r2SCAN run on cubic Al4As3Bi [#215], at the lattice parameters of Ga4As3Bi finished: lowest zone-center optical phonon frequency (negative if imaginary) = 74.51 cm^-1
PBEsol run on monoclinic CuAgCa2S4 [#12] finished: lowest zone-center optical phonon frequency (negative if imaginary) = 41.01 cm^-1
GAM run on tetragonal AlSc2N3 [#139] finished: calculated E_g (direct) = 0.443 eV
PBEsol run on HgY [Pm-3m] finished: V/N = 24.7 Å³/atom [experiment: volume = 24.92 Å³/atom (diffraction)]
MS1 run on A15 V3As [Pm-3n] finished: calculated band gap E_g = 0.00 eV [experiment: band gap = 0 eV (A15, a metal, no gap)]
GAM run on hexagonal RhSrAs [#194] (remark: without LO-TO splitting) finished: ω_max(Γ) = 196 cm^-1
r2SCAN run on Ca2Sn2SbP [P4mm] finished: c-axis resistivity–mean free path product = 135.0 10⁻¹⁶ Ω m²
PBEsol run on MoPt2-type Pt2W, (001)-plane biaxial strain: +3% (remark: without LO-TO splitting) finished: ω_max(Γ) = 192 cm^-1
HISS run on orthorhombic ordered Hf0.5Zr0.5Au [#47] (remark: without LO-TO splitting) finished: ω_max(Γ) = 181 cm^-1
r2SCAN run on tetragonal ZrYTe [#129], at the lattice parameters of ScZrTe finished: N(E) within ~0.2 eV of E_F = 0.499 states/eV per atom, ħω_p (directional average) = 3.867 eV, intraband plasma frequency ω_p (E ∥ ab) = 4.349 eV, intraband plasma energy for polarisation parallel to the c axis = 2.654 eV, ⟨ρλ⟩ (orientational average) = 17.18 10⁻¹⁶ Ω m², bulk resistivity × MFP, basal plane = 14.55 10⁻¹⁶ Ω m²
HSE12s run on Al5As2Sb3 [R3m], on the lattice of Ga5As2Sb3 finished: calculated E_g (direct) = 1.148 eV
r2SCAN run on orthorhombic HfGe2 (hafnium digermanide) [#70] (remark: without LO-TO splitting) finished: ω_max(Γ) = 241 cm^-1
r²SCAN+SOC run on tetragonal GaCuPd4As [#123] (remark: doubtful) finished: N(E) within ~0.2 eV of E_F = 0.473 states/eV per atom
vdW-DF2 run on rhombohedral NiCoGeSi3 [#160], under uniaxial strain of +0.8% in the [0001] direction finished: V/N = 14.9 Å³/atom
r2SCAN run on RhIr2Al4 [R-3m] finished: calculated band gap E_g = 0.00 eV
MS-PBEl run on cubic PdFe3O [#221] finished: V/N = 11.7 Å³/atom
HSE06 run on BNbO4 [F-43m] finished: calculated E_g (direct) = 6.487 eV
PBEsol run on tetragonal ZnCuTi [#99] (remark: without LO-TO splitting) finished: ω_max(Γ) = 246 cm^-1
PET-OMat-S (machine-learned potential) run on Hf3ZrTi2N6 [P4/mmm] (remark: without LO-TO splitting) finished: ω_max(Γ) = 605 cm^-1
PET-OMAD-S (machine-learned potential) run on tetragonal ordered Mg0.5Zn0.5O [#115] finished: G_H = 42.19 GPa, Young's modulus (Voigt–Reuss–Hill average) = 114.1 GPa, highest Γ-point phonon frequency of the simulation cell = 530.2 cm^-1, Poisson's ratio (Hill) = 0.352, isotropic aggregate V_P = 6.595 km/s, S-wave velocity of the polycrystalline material = 3.148 km/s
r²SCAN+D3(BJ) run on N3Cl [Cmc21], at 4 GPa finished: calculated E_g (direct) = 2.188 eV
HSE06 run on trigonal In2YS3 [#164] finished: elastic constant C33 = 80.53 GPa, elastic constant C44 = 14.85 GPa, Poisson's ratio (Hill) = 0.322, isotropic aggregate V_P = 3.987 km/s, S-wave velocity of the polycrystalline material = 2.044 km/s, elastic-constant Debye temperature T_D = 234.0 K
PBEsol run on rhombohedral HfCaSb2 [#160] finished: formation energy from the elements = -0.71 eV/atom
r2SCAN run on rhombohedral WY6O12 [#148], (11-20)-plane biaxial strain: +3% finished: lowest zone-center optical phonon frequency (negative if imaginary) = 98.87 cm^-1, orientationally averaged electronic relative permittivity ε_r,∞ = 4.173, long-wavelength refractive index n_∞ averaged over polarisation directions = 2.043